Calculated properties

According to HSE06+D3, triclinic C4H4N2O3 (P-1) has an a-axis lattice constant of 4.577 Å, a b-axis lattice constant of 7.010 Å, a lattice parameter c of 7.334 Å, a D_calc of 1.833 g/cm³, a nearest-neighbor distance averaged over all atoms of 1.119 Å and a distance from nitrogen to the closest atom in its first coordination shell of 1.030 Å. In the lab, it shows a = 4.62, b = 7.049, c = 7.345 Å (single crystal, 150 K, single-crystal X-ray diffraction, on the paper's own axes).